{"compound": "Pb2SnSe2Te", "space_group": "No. 164", "method": "HISS", "atomic volume [A^3/atom]": 30.1}
{"compound": "zirconium germanate (ZrGeO4)", "space_group": "No. 65", "system": "at 6 GPa", "method": "rigid-ion Morse (force field)", "atomic volume [A^3/atom]": 10.8, "experiment": "ZrGeO4 (I41/a) at ambient pressure: volume 10.41 Å³/atom (diffraction)"}
{"compound": "hcp Pt", "space_group": "P63/mmc", "method": "BEEF-vdW", "atomic volume [A^3/atom]": 16.1, "experiment": "Pt (Fm-3m): volume 15.09 Å³/atom (diffraction)"}
{"compound": "Ge6SiC", "space_group": "No. 160", "system": "-1% uniaxial strain along [0001]", "method": "DFT-PBEsol", "atomic volume [A^3/atom]": 19.5}
{"compound": "Ga2AsPS6Se2", "space_group": "No. 1", "method": "DFT-r2SCAN", "atomic volume [A^3/atom]": 24.6}
{"compound": "Sr2CrO2Cl2", "space_group": "No. 139", "method": "SevenNet-l3i5 (machine-learned potential)", "remark": "not the ground state", "atomic volume [A^3/atom]": 19.0}
{"compound": "barium hexafluoronickelate(IV) (BaNiF6)", "space_group": "No. 166", "method": "optB88-vdW", "atomic volume [A^3/atom]": 13.7}
{"compound": "Ta4Pd5Au", "space_group": "No. 65", "method": "DFT-PBEsol", "atomic volume [A^3/atom]": 15.8}
{"compound": "Rh3Ni2", "space_group": "No. 12", "method": "PET-OMat-S (machine-learned potential)", "atomic volume [A^3/atom]": 12.8}
{"compound": "Ta2Si3C5", "space_group": "No. 156", "system": "-1.5% uniaxial strain along [0001]", "method": "DFT-r2SCAN", "atomic volume [A^3/atom]": 11.8}
{"compound": "RuAg4", "space_group": "No. 166", "method": "optB88-vdW", "atomic volume [A^3/atom]": 16.7}
{"compound": "Zn4Si3GeN8", "space_group": "No. 1", "system": "at 6 GPa", "method": "DFT-r2SCAN", "atomic volume [A^3/atom]": 10.2}
{"compound": "ScPd2Ga", "space_group": "No. 194", "method": "HSEsol", "atomic volume [A^3/atom]": 16.6, "experiment": "ScPd2Ga (Fm-3m): volume 15.97 Å³/atom (diffraction)"}
{"compound": "SrCaAg2Ga2", "space_group": "P-3m1", "method": "HSE12s+SOC", "atomic volume [A^3/atom]": 24.7}
{"compound": "Ga2In2TeS3Se2", "space_group": "No. 1", "method": "DFT-HSE06", "atomic volume [A^3/atom]": 27.7}
{"compound": "In2Al2N3P", "space_group": "No. 8", "system": "+1% uniaxial strain along [001]", "method": "HSE03", "atomic volume [A^3/atom]": 15.1}